Computed values

Task: estimate the HSE06 result for potassium rubidium copper arsenide (KRb₂Cu₃As₂) [R3̄m, no. 166].
Answer: theoretical band gap 2.06 eV

Task: estimate the rev-vdW-DF2 result for LaPtGa<sub>3</sub> [I4mm].
Answer: theoretical band gap 0.00 eV

Q: What does SCAN+rVV10 give for ZrTi<sub>2</sub>Ni<sub>3</sub>Si<sub>3</sub> [P3m1]?
A: The theoretical band gap is 0.87 eV.

Task: estimate the HSE06 result for InAl<sub>6</sub>P<sub>7</sub> [Imm2].
Answer: theoretical band gap 2.03 eV

Task: estimate the PBEsol+DMFT result for L10 FePt [P4/mmm] (uniaxially strained by +1% along [100]).
Answer: theoretical band gap 0.00 eV

Q: What does PBEsol give for Ti<sub>2</sub>N<sub>2</sub>O [I4/mmm]?
A: The theoretical band gap is 0.55 eV.

Q: What does AM05 give for Rb<sub>2</sub>Li<sub>2</sub>ZnCdSe<sub>4</sub> [C222]?
A: The theoretical band gap is 1.71 eV.

Q: What does HSEsol give for TeS<sub>2</sub> [R-3m] (uniaxially strained by +3.6% along [11-20])?
A: The theoretical band gap is 0.35 eV.

Task: estimate the mBEEF result for MoAl<sub>2</sub>Cu [Pmmm] (using the MoPt<sub>2</sub>Cu cell parameters).
Answer: theoretical band gap 0.00 eV

Task: estimate the HSE06 result for ScAlCO [P6<sub>3</sub>mc] (uniaxially strained by +1.6% along [1-100]).
Answer: theoretical band gap 2.14 eV

Q: What does HSE06 give for Ir<sub>3</sub>Zn [P-6m2]?
A: The theoretical band gap is 0.00 eV.

Task: estimate the r2SCAN result for ScCu2In [Fm-3m] (on the lattice of GdCu2In).
Answer: theoretical band gap 0.00 eV

Task: estimate the LDA result for MgCdTe2 [R3m].
Answer: theoretical band gap 1.09 eV

Task: estimate the HSE06 result for Cd<sub>3</sub>Hg<sub>2</sub>SeTe<sub>4</sub> [R3m] ((10-10) in-plane biaxial strain of -2.4%, no out-of-plane cell relaxation).
Answer: theoretical band gap 0.69 eV

Q: What does HISS give for In4PN2Sb [Pm]?
A: The theoretical band gap is 0.00 eV.

Task: estimate the HSE06 result for SnPb<sub>3</sub>S<sub>3</sub>Se [R3m].
Answer: theoretical band gap 0.53 eV

Task: estimate the HSE06 result for Cs2NaInI4 [P2/m].
Answer: theoretical band gap 3.43 eV

Task: estimate the CAM-B3LYP result for Hg<sub>2</sub>Cd<sub>2</sub>SeTe<sub>3</sub> [Fmm2].
Answer: theoretical band gap 2.88 eV

Task: estimate the LDA result for BaSrZrS<sub>4</sub> [P2<sub>1</sub>/m] (using the BaSrTiS<sub>4</sub> cell parameters).
Answer: theoretical band gap 2.13 eV

Q: What does HSE06 give for bismite (Bi<sub>2</sub>O<sub>3</sub>) (+1.6% equibiaxial strain in (001))?
A: The theoretical band gap is 3.39 eV.
In experiments on unstrained Bi2O3 (monoclinic alpha (JCPDS 71-2274), P21/c), the band gap is 2.79 eV (powder, UV-vis diffuse reflectance).

Q: What does r2SCAN give for Mn<sub>2</sub>AlB<sub>2</sub> MAB phase [Cmmm] (+1% equibiaxial strain in (001))?
A: The theoretical band gap is 0.00 eV.
Experimentally, unstrained Mn2AlB2 (Cmmm) has a band gap of 0 eV (metallic, no gap).

Task: estimate the SCAN result for KLi2SbS4 [I-42m] (+3% shear strain between [110] and [001]).
Answer: theoretical band gap 2.46 eV

Task: estimate the HSE06 result for BaLuO<sub>6</sub>Br [P312] (P = 9 GPa).
Answer: theoretical band gap 3.05 eV

Task: estimate the PBEsol result for NbSi<sub>4</sub>C<sub>5</sub> [I-4].
Answer: theoretical band gap 0.00 eV